DFT results

formula & space group & case & method & remark & result & observed \\
\hline
Ge7 Pb1 & No. 156 & - & r2SCAN & - & D(E) averaged from about 0.2 eV below to about 0.2 eV above E$_{F}$ 0.120 states/eV per atom & - \\
AlGe2TaO6 & Fm-3m & at 2.5 GPa & r²SCAN+rVV10 & - & harmonic mean of the directional hole effective masses 0.428 m_0 & - \\
Ni2 Pt1 Si8 Ti1 & No. 65 & - & revPBE & doubtful: it includes the strain energy of another functional's geometry & formation enthalpy -0.21 eV per atom & - \\
Mo1 O6 Re1 & No. 129 & - & MACE-MPA-0 (machine-learned potential) & - & V/N 14.1 Å3/atom & - \\
ordered Hf$_{1.5}$Zr$_{1.5}$N$_{2}$O$_{3}$ & No. 8 & +1.5% shear, axes [001] and [100] & PBEsol & doubtful & harmonic mean of the directional hole effective masses 1.353 m_0 & - \\
ordered W$_{0.25}$Mo$_{0.75}$Ru$_{3}$ & No. 25 & - & LDA & - & D(E) averaged from about 0.4 eV below to about 0.4 eV above E$_{F}$ 0.953 states/eV per atom & - \\
ordered Ti$_{0.5}$Zr$_{0.5}$GeO$_{4}$ & No. 119 & - & PBEsol & - & harmonic mean of the directional hole effective masses 2.397 m_0 & - \\
Al1 Cl3 & No. 12 & biaxially strained by +2% in the (001) plane, cell otherwise fixed & HSE06 & - & calculated minimum vertical band gap 6.679 eV & - \\
ordered Ga$_{0.5}$Al$_{0.5}$N & No. 156 & biaxially strained by +3% in the (0001) plane, cell otherwise fixed & B3LYP & - & calculated electronic band gap 4.12 eV & - \\
Mg2Zn2SSe3 & Pm & - & HSE06@PBE & - & calculated electronic band gap 2.81 eV & - \\
SnGeSi2O8 & C2 & - & PBE & - & harmonic mean of the directional hole effective masses 3.402 m_0 & - \\
Sc2 Se2 Te1 & - & free-standing 2D crystal, biaxial in-plane strain ε = -1.5% & PBE & - & mean distance to the closest neighbouring atom 2.741 angstrom; height difference Δz between the highest and lowest atoms 6.565 angstrom; minimum first-shell distance around Sc 2.617 angstrom; longest Sc–neighbour distance in the first coordination sphere 2.870 angstrom & - \\
ordered Cd$_{0.25}$Zn$_{0.75}$S$_{0.5}$Te$_{0.5}$ & No. 35 & biaxially strained by +2% in the (010) plane, cell otherwise fixed & r2SCAN & - & strain energy 7.266 meV/atom; average in-plane normal stress (+ tensile, − compressive) 2.368 GPa & - \\
As1 Nb5 P5 Ta1 & No. 8 & +0.75% shear, axes [001] and [010] & PET-MAD-S 1.6 (machine-learned potential) & - & strain energy 0.448 meV/atom; τ$_{shear}$ 1.148 GPa & - \\
MAX-phase Ti$_{2}$GaC & - & - & PBEsol & - & formation enthalpy -0.85 eV per atom & - \\
K2 O6 Ti1 W1 & No. 123 & - & PBEsol & - & V/N 12.0 Å3/atom & - \\
Al3As2Sb & P3m1 & - & LDA & doubtful: it includes the strain energy of another functional's geometry & formation enthalpy -0.35 eV per atom & - \\
Hg1 In1 K1 Na1 & No. 129 & - & r2SCAN & - & calculated electronic band gap 0.00 eV & - \\
C1 Cr1 N1 Ti1 & No. 160 & - & PBE & not the ground state & crystallographic density D$_{x}$ 5.602 g/cm^3; mean distance to the closest neighbouring atom 2.070 angstrom; length of lattice vector a 3.003 angstrom; lattice constant c 14.33 angstrom; average nearest-neighbor distance at the 6-coordinate Cr site 2.087 angstrom & - \\
Cu2NiO4 & Imma & - & PW91 & - & D(E) averaged from about 0.4 eV below to about 0.4 eV above E$_{F}$ 0.707 states/eV per atom & - \\
TiB2 & P6/mmm & on the lattice of HfB2 & PBEsol+SOC & - & D(E) averaged from about 0.2 eV below to about 0.2 eV above E$_{F}$ 0.150 states/eV per atom; Fermi velocity averaged over the Fermi surface 4.298 10⁵ m/s & - \\
MnZnO2 & P3m1 & +1.5% biaxial strain in the (0001) plane & SevenNet-l3i5 (machine-learned potential) & - & strain energy 2.303 meV/atom; average in-plane normal stress (+ tensile, − compressive) 1.833 GPa & - \\
Zr2RuNb2N5 & R3m & - & PBEsol & doubtful & D(E) averaged from about 0.2 eV below to about 0.2 eV above E$_{F}$ 0.277 states/eV per atom & - \\
MgCd2GeO4 & P3m1 & - & MACE-MPA-0 (machine-learned potential) & - & elastic constant C$_{11}$ 99.39 GPa; elastic constant C$_{12}$ 72.00 GPa; elastic constant C$_{13}$ 47.32 GPa; elastic constant C$_{33}$ 110.1 GPa; elastic constant C$_{44}$ 2.51 GPa & - \\
WS2 & - & sheet, +0.8% uniaxial strain in its plane, at right angles to a shortest lattice vector & PBE & - & E$_{vac}$ − E$_{VBM}$ 5.70 eV & - \\
Pb1 Pd3 S4 & No. 47 & - & PET-OMat-S (machine-learned potential) & - & formation enthalpy -0.29 eV per atom & - \\
K6ZnSe4 & P63mc & +0.75% biaxial strain in the (0001) plane & r2SCAN & - & strain perpendicular to the (0001) plane -0.746 % & - \\
WVS4 & P-6m2 & - & PBE+D3(BJ) & - & length of lattice vector a 3.146 angstrom; lattice constant c 11.85 angstrom; crystallographic density D$_{x}$ 5.935 g/cm^3; mean distance to the closest neighbouring atom 2.373 angstrom; minimum first-shell distance around V 2.342 angstrom; longest V–neighbour distance in the first coordination sphere 2.342 angstrom & - \\
Al1 Ti1 & No. 123 & lattice fixed to that of MnAl & PBE & - & in-plane ρλ product 6.670 10⁻¹⁶ Ω m²; ρ$_{0λ}$ along c 10.09 10⁻¹⁶ Ω m² & - \\
Mo1 Te4 Ti1 & No. 123 & under biaxial strain of -1.5% in the (001) plane & HSE06 & - & calculated electronic band gap 0.00 eV & - \\
1T-NbTe$_{2}$ & No. 164 & - & PBE+D3(BJ) & without LO-TO splitting & ω$_{max}$(Γ) 259 cm^-1 & NbTe2 (monoclinic distorted 1T, C2/m): highest zone-centre phonon = 254.1 cm⁻¹ (Raman spectroscopy) \\
As1 Fe2 & No. 129 & spins antiparallel between neighbouring (100) planes & SCAN & - & D(E) averaged from about 0.2 eV below to about 0.2 eV above E$_{F}$ 0.867 states/eV per atom; largest single-site spin moment (m$_{max}$) 2.673 μ_B & As1 Fe2 (P4/nmm): ordered moment = 1.28 μB (for Fe, neutron diffraction) \\